Li2O (Fm-3m), +1.2% biaxial strain in the (110) plane by PBE+D3 → volume 8.3 Å³ per atom [expt.: unstrained Li2O (Fm-3m): volume = 8.23 Å³/atom (diffraction)]
LaPdIn (P-62m) by DFT-r2SCAN → volume 24.2 Å³ per atom
IrPdSi2 (Pmm2) by DFT-PBEsol → volume 13.7 Å³ per atom
HfFe2 (Fd-3m) by DFT-PBEsol → volume 13.6 Å³ per atom
C54-TiSi2, uniaxially strained by -1% along [010] by DFT (LDA) → volume 13.4 Å³ per atom [expt.: unstrained TiSi2 (Fddd): volume = 14.14 Å³/atom (diffraction)]
alpha-PbO2-type GeO2 (Pbcn) by DFT-PBE → volume 9.5 Å³ per atom [expt.: GeO2 (P42/mnm): volume = 9.26 Å³/atom (diffraction)]
CdHgTe2 (P3m1) by revPBE → volume 37.7 Å³ per atom
WTi3Si2Ta2 (Pm) by DFT-PBEsol → volume 15.6 Å³ per atom
Ge3Si (P3m1) by DFT (LDA) → volume 21.2 Å³ per atom
In4Al4As7Sb (Pm), under biaxial strain of -1% in the (001) plane by MACE-MPA-0 (machine-learned potential) → volume 26.8 Å³ per atom
ZnS (P6_3mc), under biaxial strain of +2% in the (0001) plane by PET-OMat-S (machine-learned potential) → volume 20.8 Å³ per atom [expt.: unstrained ZnS (16-layer polytype, P63mc): volume = 19.78 Å³/atom (diffraction)]
NiAg3In8 (C2), -0.5% uniaxial strain along [001] by PET-OMat-S (machine-learned potential) → volume 22.1 Å³ per atom